Simulation summary

evGW0@PBEsol gives NaGaGeO4 (I-4) a calculated band gap of 6.33 eV.
LDA predicts that Sc6Ir3NiPd2 (Cmmm) (remark: doubtful: it includes the strain energy of another functional's geometry) has an E_f of -0.90 eV/atom.
r2SCAN gives hexagonal Co2Si (#189) an E_f of -0.27 eV/atom. In the lab, Co2Si (Pnma) shows a formation enthalpy of -27.6 kcal/mol (298 K, listed as formation energy).
r2SCAN gives hexagonal LaAuSn (#194) a product of resistivity and electron mean free path along the c direction of 263.1 10⁻¹⁶ Ω m².
r2SCAN predicts that Lu3Zr (Pm-3m) has a density of 9.472 g/cm3, an average nearest-neighbor distance ⟨d_NN⟩ of 3.368 Å, a length of lattice vector a of 4.762 Å and an average distance from the Lu site to its 12 nearest neighbors of 3.368 Å.
SOGGA predicts that ZnInGaSe2STe (P1) has a calculated band gap of 1.11 eV.
PBEsol predicts that rhombohedral Pt3SiGe4 (#160) has a calculated band gap of 0.00 eV.
r2SCAN gives LaSe2 (P21/c) a cell volume per atom of 26.4 Å³/atom.
PBEsol predicts that monoclinic W2VC3 (#8) (remark: without LO-TO splitting) has a maximum zone-center phonon frequency (no LO-TO splitting) of 736 cm⁻¹.
AM05 gives Zn4CuSi (P4/mmm) an E_f of 0.10 eV/atom.
HSE06 predicts that trigonal Al6PAs5 (#156) has a calculated lowest direct bandgap of 2.554 eV.
PET-OMAD-S (machine-learned potential) gives PtPd (P-6m2) a Voigt–Reuss–Hill shear modulus of 48.56 GPa, a modulus of elasticity (Hill average) of 136.3 GPa, a c11 of 340.5 GPa, a c12 of 221.5 GPa, a c13 of 171.3 GPa and a c33 of 322.5 GPa.
PET-MAD-S 1.6 (machine-learned potential) gives trigonal ordered Ga0.25Al0.75As0.75Sb0.25 (#156) a lowest zone-center optical phonon frequency (negative if imaginary) of 47.81 cm⁻¹.
LDA predicts that L10 FePt (P4/mmm) (at 6 GPa) has a density of states within about 0.2 eV of the Fermi energy of 0.816 states/eV per atom, a Fermi velocity averaged over the Fermi surface of 4.286 10⁵ m/s, a spin polarization near E_F of -4.29 % and a maximum spin magnetic moment on a single atom of 2.654 μ_B. Measurements on FePt (P4/mmm) find an ordered moment of 2.8 μB (for Fe, by neutron diffraction, on a bulk sample).
BEEF-vdW gives CoRu3Sn8 (P422) a calculated band gap of 0.00 eV.
PBEsol gives cubic LiNi4Sb (#216) a density of states within about 0.2 eV of the Fermi energy of 0.892 states/eV per atom, a Voigt–Reuss–Hill shear modulus of 47.81 GPa, a modulus of elasticity (Hill average) of 129.4 GPa, a c11 of 191.8 GPa, a c12 of 124.2 GPa and a c44 of 60.28 GPa.